Simulation summary

orthorhombic Hf4CN (Cmmm) / DFT-HSE06 / calculated energy gap: 0.00 eV
tetragonal Mg2HfPb (P4/mmm), +4.5% shear strain between [100] and [001] / DFT-HSE06 / calculated energy gap: 0.00 eV
tetragonal Rb5AgO2Se (P4/mmm), on the lattice of Rb5AgO2Te / MS2 / calculated energy gap: 1.57 eV
orthorhombic TiBrI2 (Ama2), +3% uniaxial strain along [010] / HSE06+D3(BJ) (remark: doubtful) / calculated energy gap: 0.83 eV
tetragonal K2LaNb5O15 (P4/mbm), -1.2% biaxial strain in the (001) plane / GW (G0W0@r²SCAN) / calculated energy gap: 3.18 eV
cubic ordered Sc0.25Ga0.75N (P-43m) / AM05 / calculated energy gap: 2.44 eV
trigonal Hf2Ni4ZnAl (P-3m1) / DFT-HSE06 / calculated energy gap: 0.00 eV
hexagonal RuCo5 (P-62m) / DFT-HSE06 / calculated energy gap: 0.00 eV
monoclinic Co2Pt3 (C2/m) / AM05 / calculated energy gap: 0.00 eV
tetragonal SrPt2PbGe (P4/nmm) / DFT-HSE06 / calculated energy gap: 0.00 eV
tetragonal WAl8 (I4/mmm) / HSEsol / calculated energy gap: 0.00 eV
CuSn2As3 (Cc), +4.5% shear strain between [100] and [010] / DFT-PBEsol / calculated energy gap: 0.00 eV
AgBC4N4 (P-43m) / DFT-PBEsol / calculated energy gap: 4.16 eV
rhombohedral Be2Zn5S7 (R3m), +1% biaxial strain in the (0001) plane / DFT-PBEsol / calculated energy gap: 2.50 eV
tetragonal Mg4ScSe5 (I4/mmm) / DFT-HSE06 / calculated energy gap: 0.00 eV
monoclinic Li2YAsO4 (P2/m) / DFT-r2SCAN / calculated energy gap: 1.75 eV
cubic HfPd7 (Fm-3m), at 4.5 GPa / DFT-HSE06 / calculated energy gap: 0.00 eV
RbAlS2 (P42/m) / DFT-HSE06 / calculated energy gap: 3.96 eV
tetragonal Zr2MnIr2RhAl2 (P-4m2) / DFT-PBEsol / calculated energy gap: 0.00 eV
RuZr2N (Immm) / DFT-r2SCAN / calculated energy gap: 0.00 eV
monoclinic Mn4Bi3 (C2/m) / DFT-r2SCAN / calculated energy gap: 0.00 eV
hexagonal Sr6Ca6SnSi5 (P-6), -1.5% biaxial strain in the (0001) plane / DFT-HSE06 / calculated energy gap: 0.42 eV
orthorhombic C7H13Cl2N (P2_12_12_1), at 1 GPa / HSE06+D3(BJ) (remark: doubtful: the cell isn't fully relaxed) / calculated energy gap: 6.52 eV
Sr3V2O8 (R-3m), +3% biaxial strain in the (0001) plane, other dimensions held / B1WC / calculated energy gap: 5.14 eV [experiment: unstrained Sr3V2O8 (R-3m): optical gap = 3.75 eV (powder, diffuse reflectance edge)]